Simulation summary

When 1T-Nb2CS2 is calculated with PET-OMat-S (machine-learned potential) (remark: doubtful: it includes the strain energy of another functional's geometry), the formation enthalpy is -0.85 eV per atom.
We ran LDA on Co6NiPtSi8 (R3) (remark: doubtful: it includes the strain energy of another functional's geometry) and found that its formation enthalpy is -0.65 eV per atom.
We ran PBEsol on BaCaHf2O6 (I-42m) and found that its formation enthalpy is -3.37 eV per atom.
When ferroelectric LiNbO3 (R3c) is calculated with r2SCAN, the formation enthalpy is -2.80 eV per atom. Experiment gives it a formation enthalpy of -1365.2 kJ/mol (hexagonal, 298 K).
We ran PBEsol on YHfC4 (Pmmm) and found that its formation enthalpy is 0.19 eV per atom.
When Mg5Al2Zn (Amm2) is calculated with PBEsol, the formation enthalpy is 0.01 eV per atom.
We ran r2SCAN+D3(BJ) on Sn2GeSe6 (C2/m) (remark: doubtful: it includes the strain energy of another functional's geometry) and found that its formation enthalpy is -0.34 eV per atom.
We ran PET-OMat-S (machine-learned potential) on K4IBr2Cl (I4/mmm) and found that its formation enthalpy is -1.76 eV per atom.
We ran rev-vdW-DF2 on W3MoS5TeSe2 (Pm) and found that its formation enthalpy is -0.77 eV per atom.
When Re2WMoO12 (P4mm) is calculated with r2SCAN (remark: doubtful: it includes the strain energy of another functional's geometry), the formation enthalpy is -1.91 eV per atom.
When Sn8Se7S (Cm) is calculated with r2SCAN (remark: doubtful: it includes the strain energy of another functional's geometry), the formation enthalpy is -0.45 eV per atom.
We ran PBEsol on AlBNSb (R3m) and found that its formation enthalpy is -0.23 eV per atom.
We ran AM05 on InGa2AlP3Sb (Pm) and found that its formation enthalpy is -0.24 eV per atom.
When PdSn4 (Ccce) is calculated with PBEsol, the formation enthalpy is -0.29 eV per atom. In the lab, it shows a formation enthalpy of -135 kJ/mol.
When MgPb (Pmma) is calculated with PET-MAD-S 1.6 (machine-learned potential) (remark: doubtful), the formation enthalpy is -0.06 eV per atom.
When BaBiO2Cl (Cmcm) is calculated with PBEsol, the formation enthalpy is -2.11 eV per atom.